Task: estimate the MS0 result for neptunium trichloride (NpCl₃) [P6₃/m] (+1.5% uniaxial strain along [0001], other dimensions held).
Answer: magnetization M 1.0 μB per atom

Q: What does GGA-PBEsol give for CoNiV₄Se₈ [P1̄] (at 5 GPa)?
A: The volume per atom is 16 Å^3/atom.

Q: What does r²SCAN give for TiW₅ [C2/m]?
A: The elastic Debye temperature θD is 361.6 K.

Q: What does HSE give for K₄Ca₄AsP₃ [P1̄]?
A: The calculated density is 2.094 g/cm³, the average nearest-neighbor distance ⟨dNN⟩ is 3.007 angstrom, the a-axis length is 9.069 angstrom, the b lattice parameter is 9.082 angstrom and the c is 10.10 angstrom.

Q: What does HSE give for LiIn₇ [Fm3̄m] (remark: doubtful)?
A: The electronic density of states near the Fermi level (within about 0.2 eV) is 0.385 states/eV per atom.

Task: estimate the r²SCAN result for Zn₂SiSe₄ [Fd3̄m].
Answer: volume per atom 21 Å^3/atom

Task: estimate the r²SCAN result for Re₄Fe₂PtNi₃ [P4mm].
Answer: magnetization M 0.5 μB per atom

Q: What does MACE-MPA-0 (machine-learned potential) give for Sr4In2N [I41/amd]?
A: The volume per atom is 30 Å^3/atom.

Q: What does EAM (force field) give for TaAu₂ [Immm] (remark: doubtful: it relaxed to a cell whose proportions differ from the given one's by over 8%)?
A: The volume per atom is 18 Å^3/atom.

Q: What does HSE give for In3PAs2 [Immm]?
A: The calculated band-gap energy is 0.0 eV.
Experimentally, In3PAs2 (alloy, F-43m) has a band gap of 0.7 eV (0 K, transmission edge and photoluminescence).

Q: What does HSE give for Y3Co2Pb3 [C2/m] (remark: doubtful: it includes the strain energy of another functional's geometry)?
A: The ΔHf is -0.2 eV/atom.

Task: estimate the MACE-MPA-0 (machine-learned potential) result for Sb₃Al₅PAs₇ [Pm].
Answer: ΔHf -0.2 eV/atom

Task: estimate the DFT-LDA result for Fe5Ga2Al [I4/mmm] (no spin) (remark: doubtful: it includes the strain energy of another functional's geometry).
Answer: relative energy vs. the run started from ferromagnetic order 76.73 meV per Fe atom

Task: estimate the GGA-PBEsol result for YMn3In9 [C2/m].
Answer: electronic density of states near the Fermi level (within about 0.4 eV) 0.661 states/eV per atom, spin polarization around the Fermi energy -36.14 % and maximum atom-resolved spin moment 3.075 Bohr magnetons

Q: What does HSE give for Hf₂WC₂N [Imm2]?
A: The ΔHf is -0.9 eV/atom.

Task: estimate the rev-vdW-DF2 result for Hf₃PtS₂Se₆ [P2/m] (+1% uniaxial strain along [010]).
Answer: volume per atom 24 Å^3/atom